With LDA, we obtain for CdHgTe2 (P3m1) (+1% biaxial strain in the (0001) plane) (remark: without LO-TO splitting) a maximum zone-center phonon frequency (no LO-TO splitting) of 148 cm-1. With PBE, we obtain for As1 Br1 Na4 (I4/mmm) ((001) in-plane biaxial strain of -1%) (remark: without LO-TO splitting) a maximum zone-center phonon frequency (no LO-TO splitting) of 203 cm-1. Calculations on Co1 N2 (P-3m1) with rev-vdW-DF2 (remark: without LO-TO splitting) yield a maximum zone-center phonon frequency (no LO-TO splitting) of 530 cm-1. Measurements on GaN (P63mc) find a highest zone-centre phonon of 692 cm⁻¹ (300 K, inelastic x-ray scattering). Calculations on alpha-GaN with PBE (remark: without LO-TO splitting) yield a maximum zone-center phonon frequency (no LO-TO splitting) of 653 cm-1. Calculations on Nb2WMo (Pmm2) with MACE-MPA-0 (machine-learned potential) (remark: without LO-TO splitting) yield a maximum zone-center phonon frequency (no LO-TO splitting) of 260 cm-1. Experimentally, CuAlO2 (rhombohedral delafossite, R-3m) at ambient pressure has a highest zone-centre phonon of 767.2 cm⁻¹ (Raman spectroscopy). Calculations on 2H-CuAlO2 (P63/mmc) (at 10 GPa) with PBEsol (remark: without LO-TO splitting) yield a maximum zone-center phonon frequency (no LO-TO splitting) of 880 cm-1. With PBEsol, we obtain for hcp Ag ((10-10) in-plane biaxial strain of +1.2%) (remark: without LO-TO splitting) a maximum zone-center phonon frequency (no LO-TO splitting) of 168 cm-1. Calculations on SnBi2Se2Te2 (R3m) with LDA (remark: without LO-TO splitting) yield a maximum zone-center phonon frequency (no LO-TO splitting) of 166 cm-1.